r²SCAN+rVV10 run on FeTi3N(110) surface (Cmcm), slab thickness = 5.7 Å finished: surface energy per unit area = 2.62 J/m^2
r²SCAN+SOC run on Ga2Mg2Ca2Sr(11-20) surface (R-3m), slab thickness = 4.8 Å (remark: doubtful: it includes the strain energy of another functional's geometry) finished: surface energy per unit area = 0.66 J/m^2
HSE06 run on Al2CS (P-4m2) finished: computed widest DOS gap near the Fermi level EF = 1.197 eV, computed gap between the highest occupied and lowest unoccupied levels = 1.197 eV
LDA run on MnAl5 (P6322) finished: near-Fermi-level density of states (DOS, window half-width ≈ 0.4 eV) = 0.428 states/eV per atom
AM05 run on MoWV2Si8 (P2/m), Bi-on-Si substitution (Bi_Si) (next to 1 Mo, 5 Si, 2 V and 2 W), on 1 of 16 sublattice sites (remark: doubtful: it includes the strain energy of another functional's geometry) finished: substitution energy E_sub = 3.80 eV
vdW-DF3-opt2 run on ZrAl2PbO6(10-10) surface (P-3m1), slab thickness = 6.0 Å finished: CBM depth below vacuum = 3.41 eV
HSEsol run on Ca2Au4Ga3Sn (P-4m2), neutral Ca vacancy, 30-atom cell finished: near-Fermi-level density of states (DOS, window half-width ≈ 0.4 eV) = 0.331 states/eV per atom
HSE06 run on PtBaTe(11-20) surface (P63/mmc), slab thickness = 9.2 Å finished: computed smallest direct gap = 0.300 eV
WC run on Fe13Si3 (Pm-3m), Os substituting for Fe (site 3 of 4), 1 in 26 finished: near-Fermi-level density of states (DOS, window half-width ≈ 0.4 eV) = 0.965 states/eV per atom, spin polarization near the Fermi level = 22.97 %, total magnetization of the cell = 41.39 Bohr magnetons, highest spin moment of any atom = 2.376 Bohr magnetons
rVV10 run on MoTiSeTe3 (C2/m), two-dimensional structure, 2L finished: cleavage energy Ecl = 0.57 J/m^2
rev-vdW-DF2 run on Ta2ZrN4 (Cmcm), neutral N monovacancy (V_N) (next to 2 Ta and 2 Zr), 42-atom supercell finished: near-Fermi-level density of states (DOS, window half-width ≈ 0.4 eV) = 0.356 states/eV per atom
HSE06 run on Ir2CoZn, (110) film, about 8 Å thick finished: computed electronic band gap = 0.00 eV
MACE-MPA-0 (machine-learned potential) run on Co5Hf4Y (P4/mmm) finished: elastic modulus C44 = 42.07 GPa, Poisson's ratio (Voigt–Reuss–Hill average) = 0.320, polycrystalline longitudinal sound velocity = 4.136 km/s, transverse wave speed cT in a polycrystalline solid = 2.127 km/s, elastic-constant Debye temperature TD = 280.1 K
HSE06 run on Ta2Nb3Fe (Cm) finished: near-Fermi-level density of states (DOS, window half-width ≈ 0.4 eV) = 0.824 states/eV per atom, spin polarization near the Fermi level = -8.73 %, highest spin moment of any atom = 2.932 Bohr magnetons, ΔE_mix vs. C2/m Ta5Fe and C2/m Nb5Fe = 13.59 meV/atom
PBEsol run on AcNaTe2, (11-20)-cut slab, ~9 Å slab cut parallel to {110} of the cubic parent structure, with La occupying the outermost Ac sites finished: CBM depth below vacuum = 3.07 eV
TM run on NiPtZr2Ge4 (Pm) finished: near-Fermi-level density of states (DOS, window half-width ≈ 0.4 eV) = 0.453 states/eV per atom
r²SCAN+D3(BJ) run on SnS2 (R-3m), sheet, 3 layers finished: cleavage energy Ecl = 0.30 J/m^2
rVV10 run on FeCoTe4 (P2/m), sheet, 2 layers finished: net magnetization = 0.25 μ_B/atom
PBEsol+DMFT run on Ni2Ca3O6 (I4/mmm) finished: max. long-lived d moment (PM state) = 0.864 Bohr magnetons, highest instantaneous on-site magnetic moment of the d electrons = 1.401 Bohr magnetons, effective mass enhancement = 3.264
PBEsol run on CuAg5Au6 (Immm), neutral Au monovacancy (V_Au) (next to 6 Ag, 4 Au and 2 Cu), 36-atom supercell, referenced to the pure elements finished: defect formation enthalpy ΔHf = 1.14 eV
HSEsol run on Cd3O2S (Cc) finished: computed electronic band gap = 1.04 eV
HSE06 run on CsCl-type ThSe(110) surface, slab thickness = 15.3 Å finished: computed electronic band gap = 0.00 eV; vs lab value: bulk ThSe (Fm-3m): band gap = 0 eV (a metal, no gap)
PBEsol run on CsRbCd2Sb2 (P4mm) finished: compression modulus = 20 GPa
optPBE-vdW run on Ga2SiSe(110) surface (I-42d), slab thickness = 6.0 Å (remark: doubtful: it includes the strain energy of another functional's geometry) finished: surface energy per unit area = 0.73 J/m^2
r2SCAN run on MoTiW2Se8 (Pmm2), neutral Se monovacancy (V_Se) (next to 2 Ti and 1 W), 24-atom supercell (remark: doubtful: the average over energy may be far from the value at the Fermi level itself, and can even change the other way) finished: near-Fermi-level density of states (DOS, window half-width ≈ 0.4 eV) = 0.155 states/eV per atom
HSEsol run on CoTa4P(101) surface (P4/mcc), slab thickness = 5.7 Å finished: near-Fermi-level density of states (DOS, window half-width ≈ 0.2 eV) = 0.519 states/eV per atom
r2SCAN run on AgPt9V2 (P4/mmm), neutral Pt monovacancy (v_Pt) (site 2 of 4), 24-atom supercell finished: mean outward displacement of first-shell atoms from the defect site = -0.033 Å, largest host-atom relaxation distance = 0.074 Å
PBEsol run on Al6Au2Ba2Si3 (I4mm), Fe-on-Al substitution (Fe_Al) (next to 1 Al and 4 Au), on 1 of 12 sublattice sites finished: near-Fermi-level density of states (DOS, window half-width ≈ 0.4 eV) = 0.415 states/eV per atom, spin polarization near the Fermi level = -12.98 %, total magnetization of the cell = 2.903 Bohr magnetons, highest spin moment of any atom = 2.960 Bohr magnetons
PBEsol run on HfSrO3 (Pnma), K-on-Sr substitution (K_Sr), on 1 of 8 sublattice sites (remark: doubtful: the moment doesn't fit the electron count, so bands are partly filled on this k-mesh) finished: computed widest DOS gap near the Fermi level EF = 4.183 eV, computed gap between the highest occupied and lowest unoccupied levels = 0.000 eV; vs lab value: HfSrO3 (Pnma): band gap = 6.1 eV (film, spectroscopic ellipsometry)
PBEsol run on Cu2GeS3 (Cmc21) finished: compression modulus = 86 GPa
PBEsol run on ZnMoO4 (C2/c) finished: average electron effective mass = 1.67 m_e
r2SCAN run on Al2PtCo2IrTi2 (P-4m2), neutral antisite Co on the Al sublattice (Co_Al), 32-atom supercell finished: near-Fermi-level density of states (DOS, window half-width ≈ 0.4 eV) = 0.340 states/eV per atom, spin polarization near the Fermi level = 73.49 %, total magnetization of the cell = 14 Bohr magnetons, highest spin moment of any atom = 2.137 Bohr magnetons